C8H4Br6 (C2/c): calculated and measured properties

Volume: calculated: r2SCAN+rVV10 17.01 Å³/atom | expt.: 17.36 Å³/atom (103 K, diffraction)